When V4Cr3AgO12 (P1) is calculated with PBE+U, the a-axis lattice constant is 6.115 Å, the b lattice parameter is 6.584 Å and the c-axis lattice parameter is 6.585 Å.
We ran GLLB-SC on ordered Hf0.5Zr0.5O2 (#7) (under biaxial strain of -1.6% in the (001) plane) and found that its calculated minimum direct band gap is 7.395 eV.
When La3ReO8 (Cmcm) is calculated with PBEsol, the a-axis lattice constant is 8.627 Å, the b lattice parameter is 12.33 Å, the c-axis lattice parameter is 6.208 Å, the mass density is 7.351 g/cm³, the average nearest-neighbor distance ⟨dNN⟩ is 2.076 Å and the shortest bond length from Re to its first coordination sphere is 1.840 Å.
When Ti2NbVO8 (Pmmm) is calculated with LDA, the mean density of states in a window of roughly ±0.4 eV centred on EF is 0.441 states/eV per atom, the near-EF spin polarization is 53.43 % and the largest atomic spin magnetic moment is 0.976 μB.
When tetragonal BaO2 (I4/mmm) (-0.8% biaxial strain in the (100) plane) is calculated with PBEsol, the energy difference ΔE with respect to the unstrained lattice is 1.109 meV/atom and the half-trace of the in-plane stress tensor (compression negative) is -1.134 GPa.
When SnCdSi2O6 (#15) (under biaxial strain of -2.4% in the (001) plane) is calculated with TPSS, the orientationally averaged effective hole mass (harmonic average) is 1.248 m₀.
When Mg3Pb3S2Se4 (#99) is calculated with PBE, the orientationally averaged effective hole mass (harmonic average) is 0.348 m₀.
We ran PBEsol on the europium silver copper arsenide Eu2AgCuAs2 (#187) (remark: doubtful) and found that its mean density of states in a window of roughly ±0.2 eV centred on EF is 0.796 states/eV per atom and its near-EF spin polarization is 94.95 %.
We ran PBEsol on scandia (#12) and found that its effective mass of electrons is 2.46 m₀.
We ran PBE on CoPd2Ni (P4/mmm) (-1.5% biaxial strain in the (110) plane) and found that its mean density of states in a window of roughly ±0.2 eV centred on EF is 1.493 states/eV per atom, its near-EF spin polarization is -80.89 %, its largest atomic spin magnetic moment is 1.951 μB, its energy difference ΔE with respect to the unstrained lattice is 5.511 meV/atom and its half-trace of the in-plane stress tensor (compression negative) is -4.471 GPa.
When PZT 50/50 (#99) is calculated with PBE, the a-axis lattice constant is 4.002 Å, the c-axis lattice parameter is 8.911 Å, the mass density is 7.557 g/cm³, the average nearest-neighbor distance ⟨dNN⟩ is 2.068 Å, the shortest bond length from Zr to its first coordination sphere is 1.949 Å and the longest Zr–neighbour distance in the first coordination sphere is 2.078 Å.
We ran r2SCAN on body-centered cubic tantalum metal and found that its bulk modulus is 203 GPa. Experimentally, it has a bulk modulus of 196.3 GPa.
We ran PET-MAD-S 1.6 (machine-learned potential) on hP12-WB2 (P63/mmc) (-0.5% biaxial strain in the (10-10) plane) and found that its atomic volume is 9 Å³/atom. Measurements on unstrained WB2 (P63/mmc) find a volume of 8.91 Å³/atom (diffraction).
We ran PBEsol on intermetallic LaAuSn (#186) (constrained to the SmAuSn lattice) and found that its density of states at the Fermi level is 0.112 states/eV per atom.
We ran PET-OMAD-S+D3(BJ) (machine-learned potential) on CaMg2Sb2 (P-3m1) and found that its atomic volume is 26 Å³/atom. Experiment gives it a volume of 28.51 Å³/atom (diffraction).
When copper cobalt tin selenide (#5) is calculated with TPSS, the largest atomic spin magnetic moment is 2.162 μB.
We ran PET-OMat-S (machine-learned potential) on the rhenium manganese silicide ReMn2Si (#225) and found that its polycrystalline longitudinal sound velocity is 5.851 km s⁻¹, its polycrystalline transverse sound velocity is 2.755 km s⁻¹ and its Debye characteristic temperature from elastic data is 404.2 K.
We ran PBE on In2BAlN4 (#121) and found that its effective mass of electrons is 0.14 m₀.
When epsilon-iron monosilicide (#198) (under uniaxial strain of -3% in the [111] direction) is calculated with PBEsol, the lowest zone-centre optic mode frequency (negative when imaginary) is 214.0 cm⁻¹.
We ran PBE+D3(BJ) on tetragonal bismuth oxide bromide and found that its atomic volume is 21 Å³/atom. When it is measured, the volume is 20.64 Å³/atom (diffraction).
We ran PBE+D3 on the gallium aluminum selenide GaAlSe3 (#8) and found that its effective mass of electrons is 0.18 m₀.
When the copper thallium fluoride CuTlF4 (#166) is calculated with SevenNet-l3i5 (machine-learned potential), the lowest zone-centre optic mode frequency (negative when imaginary) is -83.55 cm⁻¹.
We ran r2SCAN on ordered Mg0.5Zn0.5O (#156) and found that its atomic volume is 12 Å³/atom.
We ran rev-vdW-DF2 on PbGe5C2 (#156) (under 0.5 GPa) and found that its a-axis lattice constant is 3.528 Å, its c-axis lattice parameter is 27.87 Å, its mass density is 6.571 g/cm³, its average nearest-neighbor distance ⟨dNN⟩ is 2.202 Å, its shortest bond length from C to its first coordination sphere is 1.977 Å and its longest C–neighbour distance in the first coordination sphere is 2.226 Å.
When the cesium rubidium zirconium fluoride CsRbZrF6 (#156) is calculated with PET-MAD-S 1.6 (machine-learned potential), the elastic tensor component C44 is 14.32 GPa, the Poisson's ratio (Voigt–Reuss–Hill average) is 0.291, the polycrystalline longitudinal sound velocity is 3.263 km s⁻¹, the polycrystalline transverse sound velocity is 1.771 km s⁻¹ and the Debye characteristic temperature from elastic data is 222.6 K.
When Hg2AsBr (P3m1) (on the lattice of Cd2AsBr) is calculated with PBEsol, the average nearest-neighbor distance ⟨dNN⟩ is 2.633 Å and the mean radius of the first coordination shell around the mercury site is 2.707 Å.
When 2H-cuprous aluminate (under 8 GPa) is calculated with PBEsol, the static εr is 10. Measurements on CuAlO2 (R-3m) at ambient pressure find a static permittivity of 9.3 (single crystal, in the basal plane, infrared reflectance and fringe fit).
We ran PBEsol on ZrSi3C2Ge2 (P3m1) (remark: doubtful: it includes the strain energy of another functional's geometry) and found that its enthalpy of formation is 0.0 eV/atom.
When calcium nitride hydride (#164) (under uniaxial strain of -2% in the [0001] direction) is calculated with PBEsol, the mean lateral strain ε_lat is 0.045 %.
We ran optB88-vdW on the hafnium tungsten titanium oxide Hf2WTiO8 (#35) (remark: doubtful: it includes the strain energy of another functional's geometry) and found that its enthalpy of formation is -3.2 eV/atom.
When the lanthanum titanium iron oxide La3Ti2FeO9 (#123) is calculated with HSE06 (remark: doubtful), the largest atomic spin magnetic moment is 0.307 μB.
When the zirconium niobium carbide ZrNbC2 (#166) is calculated with optB86b-vdW, the atomic volume is 12 Å³/atom.